First-principles data

We ran r2SCAN meta-GGA on Mg₃Pb₅S₈ [Amm2, no. 38] and found that its lattice constant a is 5.821 Å, its lattice parameter b is 7.983 Å and its lattice parameter c is 16.19 Å.
We ran DFT (PBEsol) on CsLaIn₂Br₆ [R3, no. 146] and found that its lattice constant a is 8.178 Å and its lattice parameter c is 21.23 Å.
When nitrogen at the oxygen position (2-fold site) in WInO₄ [P2₁/c, no. 14] (1-in-16 replacement) is calculated with r2SCAN meta-GGA, the lattice constant a is 5.687 Å, the lattice parameter b is 4.788 Å, the lattice parameter c is 5.694 Å, the average of the 2 shortest interatomic distances from the doping site is 1.907 Å and the relative change in mean atomic volume is -0.039 %.
We ran r2SCAN meta-GGA on MgLa₄Cu [P4/mmm, no. 123] and found that its lattice constant a is 3.782 Å and its lattice parameter c is 12.98 Å.
We ran r2SCAN meta-GGA on germanium at the gallium position (4-fold site) in Sr₂Pt₄Ga₃Si [C222, no. 21] (1-in-9 replacement) (remark: doubtful: a reported test of magnetic order or of stability may not show what is said of it) and found that its lattice constant a is 5.940 Å and its lattice parameter b is 6.547 Å.
Experimentally, Sc2Si2O7 (C2/m) has a = 6.503, b = 8.498, c = 4.682 Å (structure refinement, on the paper's own axes). We ran HSE06 hybrid DFT on thortveitite-type Sc₂Si₂O₇ and found that its lattice constant a is 6.504 Å, its lattice parameter b is 8.527 Å and its lattice parameter c is 4.692 Å.
When a sheet of Bi2Sb2Se3Te3 is calculated with HSE06 hybrid DFT, the lattice constant a is 4.200 Å, the lattice parameter b is 7.254 Å and the thickness excluding van der Waals radii is 7.617 Å.
When germanium at the indium position (site 2 of 4) in HgIn₄P₄S [R3m, no. 160] (1-in-16 replacement) is calculated with r2SCAN meta-GGA, the lattice constant a is 4.172 Å, the lattice parameter c is 51.10 Å, the average of the 4 shortest interatomic distances from the doping site is 2.428 Å and the relative change in mean atomic volume is -0.557 %.